First-principles data

Q: What does DFT (LDA) give for the (010) surface of PdNiGeSi (Pmn21) (11.1 Å film)?
A: The E_surf is 1.7 J/m2.

Q: What does DFT-PBEsol give for the (001) face of beta-iron monoboride (7.9 Å thick film)?
A: The magnetic moment per atom is 0.8 μ_B/atom.

Task: estimate the DFT-PBE result for the (100) face of tetragonal Al4CuPt (I422) (12.3 Å thick film).
Answer: work function Φ 4.3 eV

Q: What does bond-order (force field) give for wurtzite GaAs (P63mc)?
A: The average volume per atom is 23 Å³/atom.
As measured, GaAs (F-43m) has a volume of 22.59 Å³/atom (diffraction).